## ZrNb2AlC2 (P63/mmc)
DFT (PBEsol) results
remark: without LO-TO splitting
highest phonon wavenumber at q = 0 (without LO–TO splitting): 639 cm⁻¹

## FeSi (No. 221), at a pressure of 3 GPa
PET-OMAD-S (machine-learned potential) results
remark: without LO-TO splitting
highest phonon wavenumber at q = 0 (without LO–TO splitting): 334 cm⁻¹
observed: FeSi (cubic B20, P213) at ambient pressure: highest zone-centre phonon 436 cm⁻¹ (Raman scattering)

## NaAlPH (P63mc), at 2.5 GPa
DFT (r2SCAN) results
remark: without LO-TO splitting
highest phonon wavenumber at q = 0 (without LO–TO splitting): 1719 cm⁻¹

## InGa2NAs2 (Imm2), +1.12% shear strain between [100] and [001]
DFT (r2SCAN) results
remark: without LO-TO splitting
highest phonon wavenumber at q = 0 (without LO–TO splitting): 444 cm⁻¹